Compound, Symmetry, System, Method, Remark, Result, experimental value
ordered In0.8Ga0.2N, R3m, "oxygen incorporated on the nitrogen sublattice (site 5 of 5), 1 in 15", DFT (LDA), doubtful: it includes the strain energy of another functional's geometry, substitution energy E_sub -2.13 eV, -
SrB2S4, P2/m, "As substituting for S (site 1 of 2), 1 in 16", DD-PBE0, doubtful, calculated largest gap near EF 1.660 eV, -
HfNbTi2O8(010) surface, Cmmm, 10.0 Å film, DFT-r2SCAN, -, workfunction 4.56 eV, -
Mg5LaAg4, P4/mmm, "(110) surface, 9.3 Å film", DFT-HSE06, -, density of states within about 0.2 eV of the Fermi energy 0.414 states/eV per atom, -
ordered HfZrMo0.75W0.25Ir, P-43m, -, DFT-r2SCAN, -, volume 17.7 Å³ per atom, -
Ta2Nb2CN3, P-3m1, "(11-20) surface, 6.1 Å film", DFT-r2SCAN, -, surface energy 2.54 J m-2, -
Si, P21/m, "neutral Si vacancy (site 3 of 9), 36-atom cell, from the pure elements", optPBE-vdW, doubtful: it includes the strain energy of another functional's geometry, E_form 2.88 eV, -
α-K2ZnBr4, -, "neutral vacancy on the zinc sublattice, 28-atom cell", DFT-PBEsol, doubtful: the result may have an error that comes from the set-up or the analysis, average outward displacement of the defect's nearest neighbors -0.115 Å, -
CuAl2-type FeSn2, -, -, DFT-PBEsol, not the ground state, lattice parameter a 6.435 Å; c-axis lattice parameter 5.251 Å, "a = 6.533 Å (295 K, X-ray diffraction)"
Ba3ScTi2O9, P-3m1, "Sn substituting for Ti, 1 in 4", DFT-r2SCAN, -, maximum local spin moment 0.244 μ_B, -
LuZn2, Imma, -, PET-OMAD-S (machine-learned potential), -, formation energy from the elements -0.36 eV/atom, -
HfNbMn2, P4/mmm, -, DFT-PBEsol, -, polycrystalline P-wave velocity 5.354 km s⁻¹; aggregate shear-wave velocity VS 2.740 km s⁻¹; Debye temperature (elastic) 374.9 K, -